{"formula": "BaPbSn₂O₆", "sg": "P4/mmm", "case": "ordered P4/mmm structure with 67% unlike-atom pairs", "xc": "SCAN", "remark": "doubtful: it includes the strain energy of another functional's geometry", "energy relative to the Fm-3m order [meV/atom]": 1.275}
{"formula": "LiScO2", "sg": "P-6m2", "xc": "rigid-ion Morse (force field)", "lowest optical phonon at the zone centre (negative if imaginary) [cm⁻¹]": 288.0}
{"formula": "HgAl2S4", "sg": "Fd-3m", "expt.": "HgAl2S4 (I-4): volume = 22.07 Å³/atom (diffraction)", "xc": "PW91", "volume [Å³ per atom]": 20.1}
{"formula": "RuNiCu2", "sg": "Cm", "xc": "GGA-PBE", "lattice constant a [Å]": 9.435, "lattice constant b [Å]": 2.536, "lattice constant c [Å]": 4.582, "density [g/cm³]": 9.693, "mean distance to the nearest neighbour [Å]": 2.530, "β of the conventional cell [°]": 116.3}
{"formula": "GdYO3", "sg": "P3m1", "xc": "HSE", "remark": "doubtful: the step to a band edge, which was taken from another method's bands, may not hold here", "calculated band gap [eV]": 5.68}
{"formula": "fluorite-type CoSi₂", "case": "(111) in-plane biaxial strain of -2.25%", "xc": "r²SCAN", "density of states within about 0.2 eV of the Fermi level [states/eV per atom]": 0.316, "mean Fermi velocity [10⁵ m/s]": 7.888, "energy relative to the unstrained cell [meV/atom]": 14.61, "mean in-plane stress, positive in tension [GPa]": -8.434}
{"formula": "ScGaAl₂O₆", "sg": "P3̄m1", "case": "with the lattice vectors of ScInAl₂O₆", "xc": "GGA-PBE", "remark": "without LO-TO splitting", "highest zone-center phonon [cm⁻¹]": 693}
{"formula": "cubic BaTiO₃", "expt.": "volume = 12.86 Å³/atom (diffraction)", "xc": "PBE+U", "volume [Å³ per atom]": 13.3}
{"formula": "Cr2Br5", "sg": "C2/c", "xc": "GGA-PBE", "formation energy [eV per atom]": -0.67}
{"formula": "Ni₃Cu₃Sn₂", "sg": "Pm", "xc": "r²SCAN", "density of states within about 0.2 eV of the Fermi level [states/eV per atom]": 0.453}
{"formula": "BaGe₂O₅", "sg": "P1̄", "xc": "r²SCAN", "calculated smallest direct gap [eV]": 2.964}
{"formula": "HfWO₅", "sg": "C2", "case": "(100) in-plane biaxial strain of +3.6%", "xc": "GGA-PBEsol", "electron effective mass [electron masses]": 1.88}
{"formula": "Al₃InP₄", "sg": "Amm2", "case": "uniaxially strained by +2.25% along [100]", "xc": "PET-OMat-S (machine-learned potential)", "volume [Å³ per atom]": 22.4}
{"formula": "GaBP₂", "sg": "R3m", "case": "(0001) in-plane biaxial strain of +0.8%", "xc": "GGA-PBE", "lowest optical phonon at the zone centre (negative if imaginary) [cm⁻¹]": 129.3}
{"formula": "HfO₂", "sg": "P4₂/nmc", "case": "(100) in-plane biaxial strain of -3.6%", "xc": "GGA-PBEsol", "remark": "doubtful", "mean distance to the nearest neighbour [Å]": 2.061, "shortest distance from O to its first shell of neighbours [Å]": 2.041, "longest distance from O to its first shell of neighbours [Å]": 2.101}
{"formula": "Mg₅ZnO₆", "sg": "Cmmm", "case": "+1% (001) biaxial strain, out-of-plane dimension fixed", "xc": "GGA-PBEsol", "static dielectric constant": 12.7}
{"formula": "Sn₃SiSe₈", "sg": "P3̄m1", "case": "(0001) in-plane biaxial strain of -2.25%", "xc": "PBE+D3(BJ)", "strain normal to the (0001) plane [%]": 2.001}
{"formula": "Ga₅AlN₆", "sg": "Cm", "case": "(010) in-plane biaxial strain of +2.4%", "xc": "GGA-PBEsol", "hole mass (harmonic mean over directions) [m_e]": 0.379, "energy relative to the unstrained cell [meV/atom]": 15.99, "mean in-plane stress, positive in tension [GPa]": 9.375}
{"formula": "Ga₂B₃N₄P", "sg": "Imm2", "xc": "GGA-PBE", "volume [Å³ per atom]": 9.3}
{"formula": "CSi11", "sg": "Pmm2", "xc": "PET-OMAD-S (machine-learned potential)", "volume [Å³ per atom]": 18.1}
{"formula": "L12 NbRu₃", "sg": "Pm3̄m", "case": "under an applied pressure of 7.5 GPa", "xc": "PET-OMAD-S (machine-learned potential)", "shear modulus (Hill average) [GPa]": 130.2, "Young's modulus (Hill average) [GPa]": 342.3, "elastic constant C11 [GPa]": 415.7, "elastic constant C12 [GPa]": 252.8, "elastic constant C44 [GPa]": 178.4, "Poisson's ratio (Hill average)": 0.314}
{"formula": "CuAl2", "sg": "P-3m1", "case": "on the lattice of NiAl2", "xc": "PET-OMat-S (machine-learned potential)", "remark": "without LO-TO splitting", "highest zone-center phonon [cm⁻¹]": 394}
{"formula": "CoFe₂O₄", "sg": "Fd3̄m", "case": "(001) in-plane biaxial strain of +0.5%", "expt.": "unstrained CoFe2O4 (inverse spinel, Fd-3m): saturation moment per atom = 0.529 μB (extrapolated to 0 K)", "xc": "LAK", "remark": "doubtful: the cell isn't fully relaxed", "magnetic moment [μB per atom]": 1.86}
{"formula": "Li₂CuF₄", "sg": "P2₁/c", "xc": "r²SCAN", "magnetic moment [μB per atom]": 0.14}
{"formula": "spinel MnTi₂O₄", "case": "uniaxially strained by +3% along [001]", "xc": "GGA-PBEsol", "density of states within about 0.4 eV of the Fermi level [states/eV per atom]": 0.519, "spin polarisation near the Fermi level [%]": -35.21, "largest spin moment on one atom [μB]": 4.087, "energy relative to the unstrained cell [meV/atom]": 3.109, "uniaxial stress, positive in tension [GPa]": 3.385}
{"formula": "Nb₃AsP₂", "sg": "Cm", "case": "ordered Cm structure with 25% unlike-atom pairs", "xc": "revTPSS", "remark": "doubtful: it includes the strain energy of another functional's geometry", "energy relative to the Cm order with 42% unlike pairs [meV/atom]": -3.643}
{"formula": "Ca₃PF₃", "sg": "Pm3̄m", "xc": "GGA-PBE", "hole mass (harmonic mean over directions) [m_e]": 0.503, "shear modulus (Hill average) [GPa]": 33.55, "Young's modulus (Hill average) [GPa]": 81.61, "elastic constant C11 [GPa]": 107.6, "elastic constant C12 [GPa]": 18.09}
{"formula": "Ba₃Ti₂ZrO₉", "sg": "Cmmm", "xc": "RPBE", "calculated smallest direct gap [eV]": 2.117}
{"formula": "Fe₃Si", "sg": "Fm3̄m", "expt.": "ordered moment = 2.15 μB (Cu2MnAl type, for Fe, Fe II site)", "xc": "GGA-PBE", "density of states within about 0.2 eV of the Fermi level [states/eV per atom]": 0.747, "mean Fermi velocity [10⁵ m/s]": 2.603, "spin polarisation near the Fermi level [%]": -12.36, "largest spin moment on one atom [μB]": 2.510}
{"formula": "Sr₅NiCr₄O₁₄", "sg": "C2/m", "xc": "PBE+U", "formation energy [eV per atom]": -2.49}
{"formula": "InGa₄As₅", "sg": "R3m", "case": "uniaxial [11̄00] strain of +1.6%, laterally clamped", "xc": "GGA-PBE", "mean distance to the nearest neighbour [Å]": 2.510, "shortest distance from Ga to its first shell of neighbours [Å]": 2.487, "longest distance from Ga to its first shell of neighbours [Å]": 2.543}
{"formula": "hydrophilite (CaCl₂)", "case": "+2% (100) biaxial strain, out-of-plane dimension fixed", "expt.": "unstrained CaCl2 (Pnnm): refractive index = 1.52 (at 589 nm, 298 K)", "xc": "GGA-PBEsol", "lowest optical phonon at the zone centre (negative if imaginary) [cm⁻¹]": 28.80, "mean electronic relative permittivity": 2.807, "long-wavelength refractive index (mean over directions)": 1.675}